As measured, LiZnP (F-43m) has a volume of 16.08 Å³/atom (diffraction). When LiZnP in F-43m is calculated with vdW-DF-cx, the cell volume per atom is 15.5 Å3/atom.

Measurements on Zn (P63/mmc) find a volume of 15.21 Å³/atom (diffraction). When hcp zinc is calculated with optB86b-vdW, the cell volume per atom is 14.8 Å3/atom.

Measurements on Na2In2GeSe6 (Cc) find a volume of 28.33 Å³/atom (293 K, diffraction). When monoclinic Na2In2GeSe6 in Cc is calculated with BLYP, the cell volume per atom is 32.7 Å3/atom.

When RuP4 (P-1) is measured, the volume is 15.44 Å³/atom (diffraction). We ran rVV10 on triclinic ruthenium tetraphosphide and found that its cell volume per atom is 16.3 Å3/atom.

Measurements on Ca3Al2Si3O12 (Ia-3d) find a volume of 10.40 Å³/atom (273 K, diffraction). When Ca3Al2Si3O12 garnet is calculated with LAK, the cell volume per atom is 10.5 Å3/atom.

Measurements on FeP4 (C2221) find a volume of 14.13 Å³/atom (diffraction). We ran MS2 on alpha-iron tetraphosphide and found that its cell volume per atom is 14.4 Å3/atom.

Experiment gives TmAu3 (Pmmn) a volume of 18.83 Å³/atom (diffraction). We ran AM05 on orthorhombic TmAu3 in Pmmn and found that its cell volume per atom is 18.6 Å3/atom.

When Nb3Se5Cl7 (P21/m) is measured, the volume is 24.81 Å³/atom (diffraction). We ran LAK on monoclinic Nb3Se5Cl7 in P21/m and found that its cell volume per atom is 26.7 Å3/atom.